DFT results

r²SCAN run on YScO2(O2) in Cm finished: net magnetic moment = 0.00 μB per atom
r²SCAN run on Co13Ir2 in P-1, No. 2, interstitial selenium (Se(i)) finished: volume that one added Se atom takes up = 17.9 Å³, change of the cell's net moment with one Se atom added = -1.34 μB
HSE run on Sr5La6Nb4O24 in I41/a, No. 88 finished: calculated band gap = 4.68 eV
r²SCAN run on Tm4PtGe3 in Pmm2, (110) surface finished: surface energy = 1.11 J/m²
G0W0@r²SCAN, before the exciton run on Ba3La4O9 in R3, No. 146 finished: calculated band gap by G0W0, before the exciton = 4.87 eV
r²SCAN run on Na4BaTi2Si10B2O30 in P-1 finished: net magnetic moment = 0.00 μB per atom
r²SCAN run on SrCaHf7O16 in R3, No. 146 finished: formation energy = -3.74 eV per atom
r²SCAN+rVV10 run on Cu2MnGeTe4 in I-42m finished: energy of the cheapest swap of two unlike atoms = 0.16 eV
r²SCAN run on lanthanum silver oxysulfide in P4/nmm, No. 129 finished: formation energy = -2.23 eV per atom
r²SCAN run on bromotrifluoromethane in P21/c, No. 14 finished: electronic permittivity by r2SCAN = 2.18
r²SCAN run on Ti5CoSb2 in I4/mcm finished: shear modulus = 57 GPa, Young's modulus = 148 GPa
r²SCAN run on Zr6CN2 in P42/mnm, (110) surface finished: surface energy = 2.16 J/m²
r²SCAN+rVV10 run on beta-white phosphorus finished: volume = 26.1 Å³ per atom [experiment: volume = 26.47 Å³/atom (158 K, diffraction)]
r²SCAN+U run on Ba3Ti4O9 in C2, No. 5 finished: formation energy = -3.14 eV per atom
r²SCAN+D4 run on zirconium monobromide in R-3m, No. 166 finished: formation energy = -1.18 eV per atom
r²SCAN+rVV10 run on Nb2S in C2/m, No. 12 finished: volume = 17.5 Å³ per atom